Simulation summary

Sc5Mg2 [#139]; r2SCAN; atomic volume 24 Å³ per atom
KSc(CO3)2 [#148]; r2SCAN; atomic volume 13 Å³ per atom
KEuGeS4 [#4]; r2SCAN+rVV10; atomic volume 26 Å³ per atom; vs experiment: volume 25.33 Å³/atom (167 K, diffraction)
CsNpSe2 [P63/mmc]; r2SCAN+rVV10; atomic volume 34 Å³ per atom
KMnScTe3 [#63]; r2SCAN+rVV10; atomic volume 31 Å³ per atom
ZrTiCS [P-6m2]; r2SCAN; atomic volume 14 Å³ per atom
Ce2GeCl2 [#164]; r2SCAN+rVV10; atomic volume 29 Å³ per atom
EuPdIn2 [#63]; r2SCAN; atomic volume 24 Å³ per atom
Fe2IrCu [#65]; r2SCAN; atomic volume 13 Å³ per atom
YAuAl4Ge2 [#166]; r2SCAN; atomic volume 20 Å³ per atom
K2MoOS3 [#62]; r2SCAN+rVV10; atomic volume 25 Å³ per atom
Cs2PuF6 [#164]; r2SCAN; atomic volume 21 Å³ per atom
RbH3As4O12 [P1]; r2SCAN; atomic volume 13 Å³ per atom
Cu2PuBr6 [P21/c]; r2SCAN+rVV10; atomic volume 28 Å³ per atom
PtZn5 [#65]; r2SCAN; atomic volume 14 Å³ per atom
Y5Ir2Ag2 [#64]; r2SCAN; atomic volume 24 Å³ per atom
Y6InSe3 [#11]; r2SCAN+rVV10; atomic volume 27 Å³ per atom
InTa3(PO4)6 [Pc]; r2SCAN; atomic volume 14 Å³ per atom
La8IrPt5 [#82]; r2SCAN; atomic volume 27 Å³ per atom
Pd5Zn2Al [Pbam]; r2SCAN; atomic volume 14 Å³ per atom
calcium ferrite-type NaRh2O4; r2SCAN; atomic volume 10 Å³ per atom; vs experiment: volume 10.51 Å³/atom (diffraction)
Cs2NpSnS4 [#10]; r2SCAN+rVV10; atomic volume 30 Å³ per atom
IrCuGa4 [#141]; r2SCAN; atomic volume 16 Å³ per atom
K2UMoO6(IO3)2 [#14]; r2SCAN; atomic volume 17 Å³ per atom; vs experiment: volume 17.19 Å³/atom (193 K, diffraction)
CaAu2Bi [#225]; r2SCAN; atomic volume 23 Å³ per atom
Ta5GaSi2 [#140]; r2SCAN; atomic volume 16 Å³ per atom
RaRu2O6 [#162]; r2SCAN; atomic volume 15 Å³ per atom
Y6CoIn2 [#225]; r2SCAN; atomic volume 28 Å³ per atom
KBaSbO4 [#107]; r2SCAN; atomic volume 16 Å³ per atom
IrPd2Zn4 [I4/mmm]; r2SCAN; atomic volume 15 Å³ per atom
Rb2BaMnI6 [#148]; r2SCAN+U+rVV10; atomic volume 45 Å³ per atom
Na3La2SmS6 [#12]; r2SCAN+rVV10; atomic volume 25 Å³ per atom